Computed values

When SrAg₂Ge₂ [I4/mmm, tetragonal] (lattice parameters set to SrAg₂Si₂ values) is calculated with PBEsol, the calculated band gap is 0.0 eV.
When hexagonal nickel antimonide is calculated with PBE, the density of states within about 0.2 eV of the Fermi level is 0.514 states/eV per atom and the mean Fermi velocity is 6.636 10⁵ m/s.
When rock-salt calcium selenide [Fm3̄m, cubic] (pressurized to 2 GPa) is calculated with MS2, the mean electron mass is 0.39 m_e.
When IrAl₃ [P6₃/mmc, hexagonal] is calculated with PBE, the density of states within about 0.2 eV of the Fermi level is 0.240 states/eV per atom.
When InAl₂NAs₂ [I4̄m2, tetragonal] is calculated with PBEsol, the elastic constant C44 is 38.69 GPa, the Poisson's ratio (Hill average) is 0.319, the Vickers hardness (empirical estimate) is 5.328 GPa, the longitudinal speed of sound in a polycrystal is 5.224 km/s, the transverse speed of sound in a polycrystal is 2.696 km/s and the elastic Debye temperature is 337.0 K.
Experimentally, AgGaS2 (I-42d) has a band gap of 2.65 eV. We ran GLLB-SC on chalcopyrite silver gallium sulfide and found that its calculated band gap is 2.2 eV.
When ordered Mo₀.₅W₀.₅C [Pmm2, orthorhombic] (1/1 superlattice) is calculated with PBEsol, the density of states within about 0.4 eV of the Fermi level is 0.190 states/eV per atom, the Drude plasma energy (mean over directions) is 3.773 eV and the resistivity times mean free path, ρλ (mean over directions) is 19.66 10⁻¹⁶ Ω m².
When Pt2Si (tetragonal, I4/mmm) at ambient pressure is measured, a = 3.933, c = 5.91 Å. When Pt2Si (α, ZrH2 type, I4/mmm) at ambient pressure is measured, the density is 15.196 g/cm³ (at 34 at.% Si, X-ray density). We ran PBEsol on Pt₂Si (diplatinum silicide) [I4/mmm, tetragonal] (pressurized to 6 GPa) and found that its lattice constant a is 3.905 Å, its lattice constant c is 5.869 Å, its density is 15.52 g/cm³, its mean distance to the nearest neighbour is 2.442 Å, its shortest distance from Si to its first shell of neighbours is 2.442 Å and its longest distance from Si to its first shell of neighbours is 2.442 Å.
When TiZr₂NbN₄ [P6̄m2, hexagonal] (lattice parameters set to HfZr₂NbN₄ values) is calculated with r2SCAN, the density of states within about 0.2 eV of the Fermi level is 0.429 states/eV per atom.
When Ga₂AlP₂As [I4̄m2, tetragonal] is calculated with r2SCAN, the volume is 21 Å³/atom.
As measured, unstrained InP (zincblende, F-43m) has an electron mass of 0.078 m_e. We ran PBEsol on zinc-blende indium phosphide [F4̄3m, cubic] (biaxially strained by +1.5% in the (001) plane, cell otherwise fixed) and found that its mean electron mass is 0.03 m_e.
We ran WC on PtCuAl2 [P3m1] and found that its density of states within about 0.2 eV of the Fermi level is 0.350 states/eV per atom.